LaSb2 (Cmce): calculated and measured properties

Band gap
- calculated, r2SCAN+rVV10: 0.00 eV
- calculated, WC: 0.00 eV
- calculated, LAK: 0.00 eV
- calculated, DFT-r2SCAN: 0.00 eV
- calculated, PBE+D3(BJ): 0.00 eV
- calculated, DFT-PBE: 0.00 eV
- calculated, DFT-PBEsol: 0.00 eV
- expt.: 0 eV (a metal, no gap)

Formation energy
- calculated, PBE+D3(BJ): -0.902 eV/atom
- calculated, DFT-PBE: -0.881 eV/atom
- calculated, the RPA on formation and cohesion (on r2SCAN's orbitals): -0.97 eV/atom
- calculated, PET-OMat-S (machine-learned potential): -0.876 eV/atom
- calculated, DFT-r2SCAN: -1.035 eV/atom
- calculated, r2SCAN+rVV10: -1.044 eV/atom
- calculated, PET-OMAD-S (machine-learned potential): -0.829 eV/atom
- calculated, MACE-MPA-0 (machine-learned potential): -0.876 eV/atom
- calculated, DFT-PBEsol: -0.896 eV/atom
- expt.: -276 kJ/mol, or -0.954 eV/atom (formation enthalpy, 300 K, direct-reaction isoperibol calorimetry)